Crystal, Symmetry, Case, Functional, Remark, Result, measured
LaAs2P, #6, -, MS2, doubtful: it includes the strain energy of another functional's geometry, formation energy -0.84 eV/atom, -
HfHgS2, #156, -, DFT (LDA), doubtful: it includes the strain energy of another functional's geometry, formation energy -1.18 eV/atom, -
Y2ZrAl6, P6/mmm, -, PET-OMat-S (machine-learned potential), -, elastic constant C44 74.64 GPa; Poisson's ratio (Hill average) 0.196; longitudinal speed of sound in a polycrystal 6.412 km/s; transverse speed of sound in a polycrystal 3.941 km/s; elastic Debye temperature 478.1 K, -
MgZnPb2Br8, #12, -, HSE06+D3(BJ), -, theoretical band gap 3.43 eV, -
Zr2S3Te, #156, +1% isotropic strain within the (0001) plane, r2SCAN+rVV10, -, "density of states within about 0.2 eV of the Fermi level 0.198 states/eV per atom; energy relative to the unstrained cell 1.993 meV/atom; mean in-plane stress, positive in tension 1.347 GPa", -
CuBSSe, #24, -, r2SCAN+D4, -, mean electronic relative permittivity 8.369; long-wavelength refractive index (mean over directions) 2.893, -
TaW2Ti2, I4/mmm, -, BEEF-vdW, -, volume 16.8 Å³/atom, -
Hf2FeCu, #225, -, AM05, -, volume 15.5 Å³/atom, -
Fe3PdP, #221, -, optB86b-vdW+SOC, -, "density of states within about 0.2 eV of the Fermi level 1.238 states/eV per atom; largest spin moment on one atom 2.390 μB; largest orbital moment on one atom, in size 0.076 μB", -
paraelectric barium aluminate, -, -, DFT-PBEsol, -, volume 14.8 Å³/atom, volume = 14.82 Å³/atom (diffraction)
CsAgH2I4, #97, -, DFT-HSE06, -, formation energy -0.42 eV/atom, -
Cu2NbAs2, P-3m1, -, WC, -, formation energy -0.03 eV/atom, -
MgCd2SSe2, #71, -, PET-MAD-S 1.6 (machine-learned potential), -, formation energy -0.95 eV/atom, -
zinc-blende cadmium telluride, -, -, vdW-DF2, doubtful: the gap is so narrow that the bands may be crossed or inverted, theoretical smallest direct gap 0.075 eV, band gap = 1.45 eV (bulk)
KAg3Se2, #164, -, DFT-r2SCAN, -, density 4.834 g/cm³; mean distance to the nearest neighbour 2.687 Å; lattice constant a 5.787 Å; lattice constant c 6.168 Å; mean distance from the K site to its 6 nearest neighbours 3.551 Å, -
beta-arsenic telluride, #166, -1.5% axial strain in the [0001] direction, rVV10, -, lowest optical phonon at the zone centre (negative if imaginary) -50.53 cm⁻¹, -